Computed values

We ran DFT (LDA) on β-CuCl (+3% (0001) biaxial strain) (remark: without LO-TO splitting) and found that its ω_max(Γ) is 275 cm^-1. Measurements on unstrained CuCl (F-43m) find a highest zone-centre phonon of 173 cm⁻¹ (single crystal, 80 K, Raman).
When monoclinic AlScGaInO₆ in Cm ((001)-plane biaxial strain: +2.4%, cell clamped out of plane) is calculated with DFT (PBEsol), the directionally averaged hole effective mass (harmonic mean) is 2.746 m0, the E_strained − E_unstrained is 13.81 meV per atom and the direction-averaged in-plane stress σip (positive for tension) is 7.829 GPa.
We ran DFT (r2SCAN) on Na4LiF5 in I4/mmm (-2% biaxial strain in the (001) plane) and found that its E_strained − E_unstrained is 4.150 meV per atom and its direction-averaged in-plane stress σip (positive for tension) is -3.067 GPa.
When O3-CrNaO₂ is calculated with DFT (PBEsol), the atomic volume is 10.2 Å3/atom.
We ran WC on orthorhombic intermetallic Ba₂InBi in Amm2 and found that its atomic volume is 39.5 Å3/atom.
When orthorhombic VTi₂NbSi₈ (vanadium titanium niobium silicide) in Amm2 is calculated with DFT (PBEsol), the atomic volume is 13.8 Å3/atom.
We ran SevenNet-0 (machine-learned potential) on rock-salt SrSe in Fm-3m (-1.2% uniaxial strain parallel to [001]) and found that its atomic volume is 31.1 Å3/atom. Measurements on unstrained SrSe (Fm-3m) find a volume of 30.23 Å³/atom (diffraction).
We ran DFT (PBEsol) on rhombohedral SnPbSeTe in R3m (at 2 GPa) and found that its frequency of the lowest Γ-point optical mode (negative values denote imaginary frequencies) is 59.34 cm^-1.
We ran DFT (r2SCAN) on orthorhombic ZrW₃Si₈ (zirconium tungsten silicide) in Amm2 and found that its D_calc is 8.183 g/cm3, its mean NN distance is 2.516 Å, its a is 7.992 Å, its cell parameter along the b axis is 3.382 Å, its unit-cell edge length c is 13.02 Å and its average of the 10 shortest interatomic distances from the W site is 2.652 Å.
We ran rev-vdW-DF2 on cubic SnOS in P2₁3 (+3% uniaxial strain parallel to [110]) (remark: doubtful: it includes the strain energy of another functional's geometry) and found that its E_strained − E_unstrained is 3.231 meV per atom.
We ran MACE-MPA-0 (machine-learned potential) on orthorhombic HfSiO₄ in Fmmm (-0.8% uniaxial strain parallel to [010]) and found that its atomic volume is 23.9 Å3/atom. As measured, unstrained HfSiO4 (I41/amd) has a volume of 10.73 Å³/atom (diffraction).
We ran optB88-vdW on cubic IrSi₂ (iridium silicide) in Fm-3m (under uniaxial strain of +2.4% in the [001] direction, other dimensions fixed) (remark: without LO-TO splitting) and found that its ω_max(Γ) is 285 cm^-1.
When SnSiGe2 in Cm is calculated with HSEsol, the calculated minimum direct band gap is 0.693 eV.
When cubic SrF2 in Fm-3m (-1.5% biaxial strain in the (001) plane) is calculated with DFT (PBEsol) (remark: without LO-TO splitting), the ω_max(Γ) is 299 cm^-1. Experiment gives unstrained SrF2 (fluorite, Fm-3m) a highest zone-centre phonon of 383 cm⁻¹ (300 K).
When ZnSnO2 in P4mm is calculated with rev-vdW-DF2, the a is 3.882 Å, the unit-cell edge length c is 4.576 Å, the D_calc is 5.203 g/cm3, the mean NN distance is 2.072 Å, the distance from tin to the closest atom in its first coordination shell is 2.238 Å and the longest center-to-vertex distance in the Sn coordination polyhedron is 2.238 Å.
When tetragonal intermetallic SmPd₂Al₂ in I4/mmm is calculated with SevenNet-0 (machine-learned potential) (remark: doubtful: it relaxed to a cell whose proportions differ from the given one's by over 8%), the K0 is 116 GPa.
We ran DFT (r2SCAN) on tetragonal Al₂PSb in P4/mmm and found that its E_form is 0.01 eV atom⁻¹.
We ran HSE06@PBE on tetragonal Mg₂Ag₂CS in P4mm and found that its calculated minimum direct band gap is 1.122 eV.
When trigonal W₂Nb₂SSe₇ in P3m1 (at 8 GPa) is calculated with r2SCAN+D3(BJ), the mean density of states in a window of roughly ±0.4 eV centred on EF is 0.359 states/eV per atom.
We ran DFT (PBEsol) on monoclinic LiMn₂O₃ (lithium manganese oxide) in C2/c (remark: not the ground state) and found that its E_form is -1.64 eV atom⁻¹.
We ran PET-OMat-S (machine-learned potential) on Mg3Cd4SeTe6 in Cm and found that its K0 is 35 GPa.
We ran DFT (r2SCAN) on CuIn2 in P-3m1 (at 4 GPa) and found that its frequency of the lowest Γ-point optical mode (negative values denote imaginary frequencies) is 63.38 cm^-1.
We ran DFT (PBE) on tetragonal Ni₄Ga₂AlB₂ (nickel gallium aluminum boride) in P4/mmm and found that its E_form is -0.22 eV atom⁻¹.
When trigonal ZrSi₃O₈ in P3m1 is calculated with hybrid DFT (HSE06), the calculated VBM–CBM gap is 6.06 eV.